Formula, Space group, System, Theory, Remark, Result, experiment
Al4NbRu5, P4/m, +4.5% shear strain between [110] and [001], optB86b-vdW, -, density of states within about 0.2 eV of the Fermi level 0.562 states/eV per atom, -
rhombohedral Cu₇AgO₄, R3̄m, -3% [11̄00] uniaxial strain, PET-OMat-S+D3(BJ) (machine-learned potential), -, volume 13.1 Å³/atom, -
triclinic V₄BiLiO₁₂, P1̄, 10 GPa, CHGNet 0.3.0+D3(BJ) (machine-learned potential), -, volume 10.5 Å³/atom, -
cubic Ti₂PbBaO₆, Fm3̄m, -, PBEsol, without LO-TO splitting, highest zone-center phonon frequency 766 cm-1, -
monoclinic SnZnCs₆S₆, Cm, -, PBEsol, -, volume 35.4 Å³/atom, -
tetragonal Ru₂Ba₃O₇, I4/mmm, -, MACE-MPA-0 (machine-learned potential), -, lowest optical phonon at the zone centre (negative if imaginary) 69.39 cm⁻¹, -
trigonal In₂PBi, P3m1, -, MACE-MPA-0 (machine-learned potential), -, volume 32.6 Å³/atom, -
tetragonal ordered Hf₀.₇₅Zr₀.₂₅O₂, P4̄2m, -1% biaxial strain parallel to (001), HSE06@PBE, -, theoretical smallest direct gap 6.552 eV, -
orthorhombic ordered Ti₀.₅Zr₀.₅O₂, Pmn2₁, -, SevenNet-l3i5 (machine-learned potential), -, volume 12.0 Å³/atom, -
tetragonal Ga₂CoTe₄, P4̄2m, -, PET-OMat-S (machine-learned potential), -, formation energy -0.18 eV/atom, -
TiZrP₂Cl₂, -, 2D sheet, PBEsol, doubtful, ionization energy 6.24 eV, -
VNiP, F-43m, +3.6% shear strain between [001] and [110], LDA, -, theoretical band gap 0.00 eV, -
monoclinic ZrCl₄ (zirconium chloride), P2/c, "ε = -4.5% along [010], all other strain components zero", PBE+D3(BJ), doubtful, mean electron effective mass 2.81 m_e, -
orthorhombic GaIn₂Sb₃, Imm2, -, PET-OMAD-S (machine-learned potential), -, lowest optical phonon at the zone centre (negative if imaginary) 43.70 cm⁻¹, -
trigonal MoYSe₃, P3m1, "ε = +1.5% along [112̄0], all other strain components zero", LDA, -, density of states within about 0.2 eV of the Fermi level 0.905 states/eV per atom; largest spin moment on one atom 0.000 μB, -
cubic PbFCl, F4̄3m, -, PET-OMAD-S (machine-learned potential), -, volume 22.9 Å³/atom, PbFCl (P4/nmm): volume 20.32 Å³/atom (diffraction)
monoclinic ZnCdCl₂Br₂, Cm, +2% biaxial strain parallel to (100), PBE+D3(BJ), -, "energy relative to the unstrained cell 4.154 meV/atom; mean in-plane stress, positive in tension 1.424 GPa", -
tetragonal HgBr (mercury monobromide), I4/mmm, -, rev-vdW-DF2, -, hole mass (harmonic mean over directions) 0.656 m_e, -
orthorhombic Ga₆Cr₂Ti, C222, with the lattice vectors of TiCr₂Si₆, WC, -, density of states within about 0.2 eV of the Fermi level 0.719 states/eV per atom, -
hexagonal ZnO (zinc monoxide), P6₃/mmc, -, r²SCAN, -, theoretical smallest direct gap 1.058 eV, ZnO (P63mc): band gap 3.35 eV (300 K)
monoclinic ordered Hg₀.₅Zn₀.₅S, Cm, "ε = +3% along [010], all other strain components zero", SCAN, -, mean electron effective mass 0.10 m_e, -
tetragonal ordered Zr₀.₇₅Ti₀.₂₅O₂, I4̄2m, -, PET-OMat-S (machine-learned potential), -, volume 11.3 Å³/atom, -
tetragonal ordered Sc₀.₅In₀.₅N, P4/mmm, -, r²SCAN, -, bulk modulus 198 GPa, -
tetragonal Ni₂Ta, I4/mmm, -, PBE, -, density of states within about 0.2 eV of the Fermi level 0.450 states/eV per atom; mean Fermi velocity 4.103 10⁵ m/s, -
In2SeS, P-6m2, -, SevenNet-l3i5+D3(BJ) (machine-learned potential), -, elastic constant C44 7.57 GPa, -
monoclinic ordered IrGe₀.₅Si₀.₅, P2₁/m, -, PBE, -, density of states within about 0.2 eV of the Fermi level 0.505 states/eV per atom, -
Fe5Ni3, C2, "-4.5% uniaxial strain along [010], other dimensions held", PBEsol, -, "density of states within about 0.2 eV of the Fermi level 1.030 states/eV per atom; spin polarisation near the Fermi level -10.64 %; largest spin moment on one atom 2.400 μB; uniaxial stress, positive in tension -13.99 GPa", -
PrRu3C2, P6/mmm, -, LAK, -, spin polarisation near the Fermi level 77.19 %; largest spin moment on one atom 1.991 μB, -
rhombohedral diantimony triselenide, R3̄m, -, MACE-MPA-0+D3(BJ) (machine-learned potential), -, volume 26.1 Å³/atom, Sb2Se3 (Pnma): volume 26.92 Å³/atom (diffraction)
β-manganese(IV) oxide, P4₂/mnm, -, PBEsol, -, density of states within about 0.2 eV of the Fermi level 0.245 states/eV per atom; largest spin moment on one atom 2.421 μB, "ordered moment 2.34 μB (rutile, for Mn, neutron scattering)"
rhombohedral BiFeO₃ (bismuth iron oxide), R3m, -, PBEsol, -, density of states within about 0.2 eV of the Fermi level 0.549 states/eV per atom; spin polarisation near the Fermi level -58.57 %; largest spin moment on one atom 2.841 μB, "BiFeO3 (perovskite, R3c): ordered moment 3.7 μB (for Fe, neutron diffraction)"
tetragonal ordered Mg₀.₂₅Zn₀.₇₅O, I4̄2m, +0.75% biaxial strain parallel to (100), PBE, -, "energy relative to the unstrained cell 0.383 meV/atom; mean in-plane stress, positive in tension 0.719 GPa", -